DFT results

| Compound | Space group | System | Method | Remark | Result | experiment |
|---|---|---|---|---|---|---|
| (10-10)-oriented trigonal CdCo2F6 surface | P-31m | 9.0 Å film | HSE06 | - | maximum spin magnetic moment on a single atom 2.732 μB | - |
| orthorhombic perovskite scandium orthoaluminate | - | Hf-for-Al substitution, 1 in 8 | v2-sregTM | doubtful: differences from other cells or methods may come from unequal k-meshes, smearings or other settings | maximum spin magnetic moment on a single atom 0.278 μB | - |
| tetragonal ReOCl4 | I4 | - | TASK | - | maximum spin magnetic moment on a single atom 0.866 μB | - |
| Hf3Zr4VN8 | R-3m | - | HSE12 | - | maximum spin magnetic moment on a single atom 2.166 μB | - |
| tetragonal NpOSe | P4/nmm | - | HSEsol | - | maximum spin magnetic moment on a single atom 2.751 μB | - |
| VSnS4 | P21/c | (001) surface, 6.2 Å film | vdW-DF-cx | - | maximum spin magnetic moment on a single atom 0.937 μB | - |
| triclinic MnAsSeS3 | P-1 | - | HSE06 | - | maximum spin magnetic moment on a single atom 3.304 μB | - |
| monoclinic NaLa2TlTe4 | P2/m | Cd-for-Tl substitution, 1 in 4 | r²SCAN+rVV10 | - | maximum spin magnetic moment on a single atom 0.391 μB | - |
| Ba2LaRuO6 | Fm-3m | - | HSE06 | not the ground state | maximum spin magnetic moment on a single atom 1.899 μB | Ba2LaRuO6 (P-1): ordered moment 1.96 μB (powder, for Ru, neutron diffraction) |
| (11-20)-oriented trigonal CsMnBiCl6 surface | P312 | 6.8 Å film | HISS | - | maximum spin magnetic moment on a single atom 4.503 μB | - |
| (11-20)-oriented trigonal AcCuTeO6 surface | P312 | 10.4 Å film | PBEsol | - | maximum spin magnetic moment on a single atom 0.890 μB | - |
| (110)-oriented orthorhombic MgVO3 surface | Cmcm | 9.3 Å film | PBEsol | - | maximum spin magnetic moment on a single atom 0.747 μB | - |
| Ga2V2O7 | C2/m | (110) surface, 9.7 Å film | HSE06 | - | maximum spin magnetic moment on a single atom 1.397 μB | - |
| monoclinic Cu2SO5 | C2/m | - | PBEsol+D3(BJ) | - | maximum spin magnetic moment on a single atom 0.002 μB | ordered moment 0.86 μB (monoclinic dolerophanite, for Cu, 1.5 K, neutron powder diffraction) |
| NpBr3 | P63/m | - | HISS | - | maximum spin magnetic moment on a single atom 3.827 μB | - |
| monoclinic CrAlSe3 | P2_1/m | 2D slab, 2 layers | TASK | - | maximum spin magnetic moment on a single atom 3.466 μB | - |
| tetragonal Zr2TiGeO8 | I-4 | neutral Zr self-interstitial, 24-atom cell | PBEsol | doubtful: two programs disagree under PBEsol | maximum spin magnetic moment on a single atom 0.598 μB | - |
| BaNbRhO6 | P312 | - | LDA | - | maximum spin magnetic moment on a single atom 0.994 μB | - |
| HfTiSi2O8 | Cm | neutral O vacancy (site 3 of 8), 36-atom cell | r2SCAN | doubtful: differences from other cells or methods may come from unequal k-meshes, smearings or other settings | maximum spin magnetic moment on a single atom 0.843 μB | - |
| orthorhombic CaMnOS | Cmc2_1 | - | r2SCAN | not the ground state | maximum spin magnetic moment on a single atom 4.057 μB | - |
| TlMnAsI6 | P312 | - | PBEsol+SOC | - | maximum spin magnetic moment on a single atom 4.265 μB; maximum absolute site-resolved orbital moment m_orb 0.033 μB | - |
| (100)-oriented tetragonal NaLi2CrO4 surface | I-42m | 10.0 Å film | HISS | - | maximum spin magnetic moment on a single atom 0.875 μB | - |
| monoclinic Cr2Ga2Se5S | Cm | - | HSE06 | - | maximum spin magnetic moment on a single atom 3.152 μB | - |
| (10-10)-oriented trigonal CoPt2Ni3 surface | P-3m1 | 6.8 Å film | HSE06 | doubtful: the run may have ended in a false, metastable or unconverged electronic or spin state | maximum spin magnetic moment on a single atom 2.421 μB | - |